{"formula": "Ti3GeN", "sg": "Cmcm", "xc": "PBEsol", "DOS within ~0.4 eV of E_F [states/eV per atom]": 0.547, "G_VRH [GPa]": 106.0, "aggregate Young's modulus Y (VRH) [GPa]": 266.1, "polycrystalline Poisson's ratio ν (Hill average)": 0.255, "speed of sound (longitudinal, polycrystalline) [km s⁻¹]": 7.430, "v_t (polycrystal) [km s⁻¹]": 4.259}
{"formula": "ScCu2Ga3", "sg": "P6/mmm", "xc": "PBEsol", "DOS within ~0.4 eV of E_F [states/eV per atom]": 0.307}
{"formula": "NbIr3", "sg": "P6_3/mmc", "xc": "MVS", "DOS within ~0.4 eV of E_F [states/eV per atom]": 0.373}
{"formula": "TaPt3", "sg": "P-6m2", "xc": "HISS", "DOS within ~0.4 eV of E_F [states/eV per atom]": 0.377}
{"formula": "TaMoCoRh", "sg": "Pmmm", "xc": "PBEsol", "DOS within ~0.4 eV of E_F [states/eV per atom]": 0.898, "G_VRH [GPa]": 102.3, "aggregate Young's modulus Y (VRH) [GPa]": 272.2, "highest Γ-point phonon frequency of the simulation cell [cm^-1]": 251.1, "polycrystalline Poisson's ratio ν (Hill average)": 0.331, "speed of sound (longitudinal, polycrystalline) [km s⁻¹]": 5.569}
{"formula": "NdPt2Si2", "sg": "I4/mmm", "xc": "PBEsol", "DOS within ~0.4 eV of E_F [states/eV per atom]": 1.691, "degree of spin polarisation around E_F [%]": 60.54, "highest spin magnetic moment among all atomic sites [Bohr magnetons]": 2.994}
{"formula": "TiV3", "sg": "P4/nmm", "xc": "HSE06", "DOS within ~0.4 eV of E_F [states/eV per atom]": 1.183}
{"formula": "Fe3Ge", "sg": "Fm-3m", "xc": "HLE17", "DOS within ~0.4 eV of E_F [states/eV per atom]": 0.845, "degree of spin polarisation around E_F [%]": -60.05, "highest spin magnetic moment among all atomic sites [Bohr magnetons]": 2.613, "measured": "Fe3Ge (Pm-3m): ordered moment 2.2 μB (for Fe, by magnetisation measurements)"}
{"formula": "Ni2Cu", "sg": "P-3m1", "xc": "LDA", "DOS within ~0.4 eV of E_F [states/eV per atom]": 1.373, "degree of spin polarisation around E_F [%]": -37.04, "highest spin magnetic moment among all atomic sites [Bohr magnetons]": 0.421}
{"formula": "Nd2CdHg", "sg": "P4/mmm", "case": "m/n superlattice, m = 1, n = 1", "xc": "LDA+U", "remark": "doubtful: the run may have ended in a false, metastable or unconverged electronic or spin state", "DOS within ~0.4 eV of E_F [states/eV per atom]": 0.795, "degree of spin polarisation around E_F [%]": 17.15, "highest spin magnetic moment among all atomic sites [Bohr magnetons]": 3.857}
{"formula": "VMoGe4", "sg": "Cmmm", "case": "m/n superlattice, m = 1, n = 1", "xc": "HSE06", "DOS within ~0.4 eV of E_F [states/eV per atom]": 0.309}
{"formula": "CoNiIr4Si4", "sg": "P-3m1", "case": "2 + 2 superlattice", "xc": "r2SCAN", "DOS within ~0.4 eV of E_F [states/eV per atom]": 0.333}
{"formula": "WIr5", "sg": "Cmmm", "xc": "OFR2", "DOS within ~0.4 eV of E_F [states/eV per atom]": 0.649}
{"formula": "Ti", "sg": "Im-3m", "xc": "WC", "DOS within ~0.4 eV of E_F [states/eV per atom]": 2.296}
{"formula": "Fe4PtNi", "sg": "P6/mmm", "xc": "r2SCAN-L", "DOS within ~0.4 eV of E_F [states/eV per atom]": 1.242, "degree of spin polarisation around E_F [%]": 1.55, "highest spin magnetic moment among all atomic sites [Bohr magnetons]": 2.128}
{"formula": "LaAuAlGa2", "sg": "Imm2", "xc": "r2SCAN", "DOS within ~0.4 eV of E_F [states/eV per atom]": 0.257}
{"formula": "Mo2AsP", "sg": "Pmm2", "case": "m/n superlattice, m = 3, n = 3", "xc": "OFR2", "DOS within ~0.4 eV of E_F [states/eV per atom]": 0.452}
{"formula": "TaTe2", "sg": "P-6m2", "xc": "rev-vdW-DF2", "DOS within ~0.4 eV of E_F [states/eV per atom]": 0.728}
{"formula": "ZrVPt4Ga2", "sg": "P-3m1", "case": "2 + 2 superlattice", "xc": "HSE06", "DOS within ~0.4 eV of E_F [states/eV per atom]": 0.305}
{"formula": "HfIrNiSi3", "sg": "R3m", "xc": "PBEsol", "DOS within ~0.4 eV of E_F [states/eV per atom]": 0.305}
{"formula": "Ru3Ir", "sg": "P63/mmc", "xc": "LDA", "DOS within ~0.4 eV of E_F [states/eV per atom]": 0.852}
{"formula": "HfTaTeSSe2", "sg": "Pm", "case": "1 + 1 superlattice", "xc": "vdW-DF3-opt1", "DOS within ~0.4 eV of E_F [states/eV per atom]": 0.454}
{"formula": "CaLaCu2Si4", "sg": "Amm2", "xc": "HSE06", "DOS within ~0.4 eV of E_F [states/eV per atom]": 0.238}
{"formula": "Ir4Co3Ni3", "sg": "Pmmn", "case": "m/n superlattice, m = 2, n = 2", "xc": "MGGAC", "DOS within ~0.4 eV of E_F [states/eV per atom]": 0.995, "degree of spin polarisation around E_F [%]": -20.13, "highest spin magnetic moment among all atomic sites [Bohr magnetons]": 2.077}
{"formula": "VCrN", "sg": "P-31m", "case": "m/n superlattice, m = 2, n = 2", "xc": "PBEsol", "DOS within ~0.4 eV of E_F [states/eV per atom]": 0.893, "G_VRH [GPa]": 154.9, "aggregate Young's modulus Y (VRH) [GPa]": 397.0, "C11 [GPa]": 505.4, "C12 [GPa]": 182.1, "C13 [GPa]": 225.1}
{"formula": "FeCo4", "sg": "I4/m", "xc": "r2SCAN", "DOS within ~0.4 eV of E_F [states/eV per atom]": 0.722, "degree of spin polarisation around E_F [%]": -65.76, "highest spin magnetic moment among all atomic sites [Bohr magnetons]": 2.785}
{"formula": "TaCo", "sg": "Pm-3m", "xc": "MS-PBEl", "remark": "not the ground state", "DOS within ~0.4 eV of E_F [states/eV per atom]": 0.484, "degree of spin polarisation around E_F [%]": 41.70, "highest spin magnetic moment among all atomic sites [Bohr magnetons]": 1.600}
{"formula": "V2Fe", "sg": "I4/mmm", "xc": "LDA (VWN)", "DOS within ~0.4 eV of E_F [states/eV per atom]": 1.146, "degree of spin polarisation around E_F [%]": 8.26, "highest spin magnetic moment among all atomic sites [Bohr magnetons]": 0.232}
{"formula": "ScAgCuIn", "sg": "F-43m", "xc": "LDA", "DOS within ~0.4 eV of E_F [states/eV per atom]": 0.371}
{"formula": "ZrPdGa", "sg": "P6_3/mmc", "xc": "mBEEF", "DOS within ~0.4 eV of E_F [states/eV per atom]": 0.515}
{"formula": "ZrNbMo2Si2", "sg": "Pmn2_1", "xc": "r2SCAN+D3(BJ)-ATM", "DOS within ~0.4 eV of E_F [states/eV per atom]": 0.555}
{"formula": "IrRhSi2", "sg": "Pmn2_1", "case": "m/n superlattice, m = 2, n = 2", "xc": "PBEsol", "DOS within ~0.4 eV of E_F [states/eV per atom]": 0.321}